AM05 run on NiZnGa [P42/mmc, no. 131] finished: DOS near E_F (about ±0.2 eV) = 0.377 states/eV per atom
PBEsol+SOC run on Co4AlIn2Ge [Pmmm, no. 47], +4.5% isotropic strain within the (001) plane finished: DOS near E_F (about ±0.2 eV) = 0.602 states/eV per atom, largest local magnetic moment (spin contribution) = 0.626 μ_B, maximum magnitude of the site-projected orbital moment = 0.039 μ_B
r2SCAN-L run on Ca3Cd [Pm-3m] finished: DOS near E_F (about ±0.2 eV) = 1.132 states/eV per atom
DFT (r2SCAN) run on Ba2CaRuO6 [I4/m, no. 87] (remark: not the ground state; doubtful) finished: DOS near E_F (about ±0.2 eV) = 0.489 states/eV per atom, spin polarisation near the Fermi level = 100 %, Hill shear modulus = 57.44 GPa, E_Hill = 149.0 GPa, elastic stiffness constant C11 = 196.8 GPa, elastic stiffness constant C12 = 92.37 GPa
DFT (r2SCAN) run on VWCuPt [Pmmm, no. 47] finished: DOS near E_F (about ±0.2 eV) = 0.943 states/eV per atom, average Fermi velocity = 3.602 10⁵ m/s, intraband plasma frequency ω_p (isotropic average) = 5.563 eV, mean ρ_0 × λ over crystal directions = 6.908 10⁻¹⁶ Ω m²
DFT (LDA) run on MgZnIn [P-62m, no. 189], keeping the MgZnAl lattice finished: DOS near E_F (about ±0.2 eV) = 0.328 states/eV per atom
DFT (LDA) run on Pt5AlP [P4/mmm] finished: DOS near E_F (about ±0.2 eV) = 0.145 states/eV per atom
DFT (LDA) run on Ti4PAsBiSb [P2/m, no. 10], +3% biaxial strain in (001), no Poisson relaxation finished: DOS near E_F (about ±0.2 eV) = 0.699 states/eV per atom
HISS run on HfTaGe4 [C2/m] finished: DOS near E_F (about ±0.2 eV) = 0.315 states/eV per atom
r2SCAN+D3(BJ)-ATM run on TiPtTe4 [P-3m1, no. 164] finished: DOS near E_F (about ±0.2 eV) = 0.410 states/eV per atom
MN12-L run on TiIr5 [Cmmm, no. 65] finished: DOS near E_F (about ±0.2 eV) = 0.743 states/eV per atom
DFT-PBEsol run on InSn2 [Fmmm, no. 69] finished: DOS near E_F (about ±0.2 eV) = 0.502 states/eV per atom, average Fermi velocity = 11.96 10⁵ m/s
DFT (LDA) run on hexagonal Mn3Ge [P63/mmc, no. 194], +2.4% isotropic strain within the (11-20) plane finished: DOS near E_F (about ±0.2 eV) = 1.478 states/eV per atom, spin polarisation near the Fermi level = -9.67 %, largest local magnetic moment (spin contribution) = 2.754 μ_B; vs experimental value: unstrained Mn3Ge (hexagonal, breathing kagome, P63/mmc): ordered moment = 2.2 μB (for Mn, 10 K, polarized neutron diffraction)
LAK run on NbTiSi4 [Amm2] finished: DOS near E_F (about ±0.2 eV) = 0.394 states/eV per atom
r2SCAN+SOC run on HfPt2Se4Te2 [P-3m1] (remark: doubtful) finished: DOS near E_F (about ±0.2 eV) = 0.293 states/eV per atom
r2SCAN+SOC run on L12 Ni3Ge finished: DOS near E_F (about ±0.2 eV) = 0.589 states/eV per atom
hybrid DFT (HSE06) run on Ta2WNbC4 [Cmmm, no. 65] finished: DOS near E_F (about ±0.2 eV) = 0.299 states/eV per atom
DFT-PBEsol run on MoNi [Pmma, no. 51] finished: DOS near E_F (about ±0.2 eV) = 0.893 states/eV per atom
vdW-DF-cx run on NiAg2Si [I-4m2, no. 119] finished: DOS near E_F (about ±0.2 eV) = 0.507 states/eV per atom, average Fermi velocity = 6.240 10⁵ m/s
DFT (r2SCAN) run on Cu2Al3 [I4/mmm, no. 139] finished: DOS near E_F (about ±0.2 eV) = 0.329 states/eV per atom, intraband plasma frequency ω_p (isotropic average) = 8.456 eV, free-carrier plasma energy in the ab plane = 8.600 eV, c-axis unscreened plasma energy = 8.159 eV, mean ρ_0 × λ over crystal directions = 7.728 10⁻¹⁶ Ω m², in-plane ρ_0 × λ (⊥ c) = 7.561 10⁻¹⁶ Ω m²
LAK run on CdPb2Sn2Te5 [Imm2, no. 44] finished: DOS near E_F (about ±0.2 eV) = 0.045 states/eV per atom
r2SCAN-L run on Ni3Ga2Al [P4/mmm, no. 123] finished: DOS near E_F (about ±0.2 eV) = 0.435 states/eV per atom
DFT-PBEsol run on La2TiNbGe2 [P-4m2, no. 115] finished: DOS near E_F (about ±0.2 eV) = 1.053 states/eV per atom
hybrid DFT (HSE06) run on Nd2PtCu [Amm2, no. 38] finished: DOS near E_F (about ±0.2 eV) = 0.656 states/eV per atom, spin polarisation near the Fermi level = 8.10 %, largest local magnetic moment (spin contribution) = 3.126 μ_B
WC run on ZnRh3 [I4/mmm, no. 139] finished: DOS near E_F (about ±0.2 eV) = 0.731 states/eV per atom, average Fermi velocity = 3.382 10⁵ m/s
r2SCAN+SOC run on TaAu [Cmme, no. 67], P = 10 GPa finished: DOS near E_F (about ±0.2 eV) = 0.657 states/eV per atom, average Fermi velocity = 5.021 10⁵ m/s
rSCAN run on VCu3 [Pm-3m, no. 221], keeping the VIr3 lattice finished: DOS near E_F (about ±0.2 eV) = 0.493 states/eV per atom, average Fermi velocity = 3.982 10⁵ m/s, spin polarisation near the Fermi level = 4.72 %, largest local magnetic moment (spin contribution) = 2.474 μ_B
DFT-PBEsol run on Ba2YO4 [I4/mmm, no. 139], keeping the Ba2InO4 lattice finished: DOS near E_F (about ±0.2 eV) = 0.986 states/eV per atom
LAK run on MgNbPd6 [P4/mmm] finished: DOS near E_F (about ±0.2 eV) = 0.344 states/eV per atom
hybrid DFT (HSE06) run on Mg3Sc2Au2Zn [P-4m2] finished: DOS near E_F (about ±0.2 eV) = 0.401 states/eV per atom
WC run on LuIr2 [Fd-3m, no. 227] finished: DOS near E_F (about ±0.2 eV) = 0.655 states/eV per atom
TM run on B2 FeSi, -1% isotropic strain within the (110) plane (remark: doubtful: the average over energy may be far from the value at the Fermi level itself, and can even change the other way) finished: DOS near E_F (about ±0.2 eV) = 0.281 states/eV per atom